DFT results

Within r²SCAN, orthorhombic Co3TaSc2 (Cmmm, #65) is found to have a G of 81 GPa and a modulus of elasticity in tension of 204 GPa.
orthorhombic PtMnO4 (P2_12_12, #18) was studied in r2SCAN+U, where its G equals 116 GPa and its modulus of elasticity in tension equals 298 GPa.
Within r2SCAN+rVV10, brucite magnesium hydroxide is found to have a G of 46 GPa and a modulus of elasticity in tension of 109 GPa. When it is measured, the shear modulus is 33.4 GPa (Brillouin elastic constants).
Within r2SCAN+rVV10, hexagonal Sn3Sc5O (P6_3/mcm, #193) is found to have a G of 64 GPa and a modulus of elasticity in tension of 156 GPa.
Within r²SCAN, Ni8Cu (I4/mmm) is found to have a G of 95 GPa and a modulus of elasticity in tension of 249 GPa.
Within r2SCAN+U, orthorhombic Ni2SeO3Cl2 (Pnma, #62) is found to have a G of 38 GPa and a modulus of elasticity in tension of 96 GPa.
orthorhombic HgScHo (Pnma, #62) was studied in r²SCAN, where its G equals 37 GPa and its modulus of elasticity in tension equals 95 GPa.
Within r²SCAN, YZr3MoTc7 (P3m1) is found to have a G of 25 GPa and a modulus of elasticity in tension of 73 GPa.
Within r²SCAN, monoclinic BONH2 (P2_1/c, #14) is found to have a G of 13 GPa and a modulus of elasticity in tension of 31 GPa.
trigonal B22P3SeS3 (P-3m1, #164) was studied in r²SCAN, where its G equals 48 GPa and its modulus of elasticity in tension equals 117 GPa.
Within r2SCAN+U, monoclinic MoLa2SrO6 (P2_1/c, #14) is found to have a G of 50 GPa and a modulus of elasticity in tension of 133 GPa.
Within r2SCAN+rVV10, hexagonal ReHfK2O6 (P-6m2, #187) is found to have a G of 43 GPa and a modulus of elasticity in tension of 114 GPa.